## Ca2MgNi2 (P4/mbm), neutral V_Mg, 30-atom cell, from the pure elements
SCAN+rVV10 results
remark: doubtful: it includes the strain energy of another functional's geometry
E_form: 1.30 eV

## Ti5Ta5Si6 (Amm2), neutral Ti_Ta (next to 5 Si, 6 Ta and 4 Ti), 32-atom cell
DFT-r2SCAN results
density of states within about 0.4 eV of the Fermi energy: 0.687 states/eV per atom

## Bi4Ta2O11 (P-1)
DFT-PBEsol results
formation enthalpy: -2.00 eV per atom

## ordered YZn2Ga0.5Al1.5 (P-4m2), neutral V_Y, 30-atom cell, from the pure elements
DFT-PBEsol results
E_form: 3.90 eV

## ZrTeS4, ultrathin sheet
HSE12s results
theoretical maximum gap around the Fermi energy: 1.765 eV
theoretical energy of the lowest unoccupied state relative to the highest occupied state: 1.765 eV

## In2AlTeSe2 (Cm)
r²SCAN+D3(BJ) results
harmonic mean of the directional hole effective masses: 0.301 m_e

## Cr2ZrS4, film, in (001) orientation,, about 11 Å thick (on the ordered crystal's own axes), with Te for the outermost S
PBEsol+DMFT results
largest persistent d-electron local moment in the paramagnet: 2.608 μ_B
largest instantaneous d-shell moment m_inst: 3.054 μ_B

## TiTaNbRh (F-43m), Zr_Ta, 1 in 8
DFT-r2SCAN results
density of states within about 0.4 eV of the Fermi energy: 0.899 states/eV per atom

## LaZnPS (R-3m)
DFT-HSE06 results
theoretical maximum gap around the Fermi energy: 1.004 eV
theoretical energy of the lowest unoccupied state relative to the highest occupied state: 1.004 eV

## EuNiSi2(001) surface (Cmcm), 8.0 Å film
DFT-HSE06 results
remark: not the ground state; doubtful: it includes the strain energy of another functional's geometry
surface energy γ: 1.24 J/m²

## Ti4NbMo3C4 (R3m), neutral V_C (next to 2 Mo, 1 Nb and 3 Ti), 24-atom cell, from the pure elements
PET-OMat-S (machine-learned potential) results
E_form: 2.18 eV

## CaAg2TeSe4(110) surface (Imma), 8.5 Å film
DFT (LDA) results
density of states within about 0.2 eV of the Fermi energy: 0.226 states/eV per atom

## Y4CuZn2Ga(11-20) surface (R-3m), 7.4 Å film
DFT-HSE06 results
density of states within about 0.2 eV of the Fermi energy: 0.657 states/eV per atom

## fluorite-type NiSi2, Re_Si, 1 in 32
DFT-r2SCAN results
remark: doubtful
energy of substitution: 1.01 eV

## TaW2SnS8, neutral V_S (next to 2 Sn and 1 W) in a sheet, 36-atom cell
DFT-r2SCAN results
density of states within about 0.4 eV of the Fermi energy: 0.194 states/eV per atom

## ZnHg2SSe2 (Cmc21)
PET-MAD-S 1.6+D3(BJ) (machine-learned potential) results
average volume per atom: 25.5 Å3/atom

## D019 Ti3Sn (P6_3/mmc), Na_Sn, 1 in 6
DFT-HSE06 results
density of states within about 0.4 eV of the Fermi energy: 0.669 states/eV per atom

## ordered Hg0.25Zn0.75S0.75Te0.25 (P3m1), I_Te, 1 in 4
HLE17 results
theoretical maximum gap around the Fermi energy: 0.990 eV
theoretical energy of the lowest unoccupied state relative to the highest occupied state: 0.000 eV

## Zr5Si3 (P-31m), Al_Si, 1 in 18
DFT-PBEsol results
energy of substitution: 1.45 eV

## wurtzite GaP, Sn_Ga, 1 in 18
rev-vdW-DF2 results
theoretical maximum gap around the Fermi energy: 1.051 eV
theoretical energy of the lowest unoccupied state relative to the highest occupied state: 0.000 eV
experiment: GaP (P63mc): band gap = 2.19 eV (nanostructure, film, 10 K, photoluminescence excitation)

## HfMoGe(001) surface (Pnma), 12.4 Å film
DFT-HSE06 results
WF: 4.40 eV

## SrFe2O6 (P-31m)
PBEsol+U results
highest spin magnetic moment among all atomic sites: 2.989 μ_B

## Cr2Hf2C3 (C2/m), (001) surface, 9.7 Å film
DFT-r2SCAN results
remark: doubtful
surface energy γ: 1.80 J/m²

## CaRh2GeP (I4mm)
DFT-r2SCAN results
density of states within about 0.4 eV of the Fermi energy: 0.470 states/eV per atom